When In2O3 (R-3c) is measured, the volume is 12.61 Å³/atom (diffraction). Within optB86b-vdW, Rh2O3(II)-type In<sub>2</sub>O<sub>3</sub> is found to have an atomic volume of 12.6 Å³ per atom.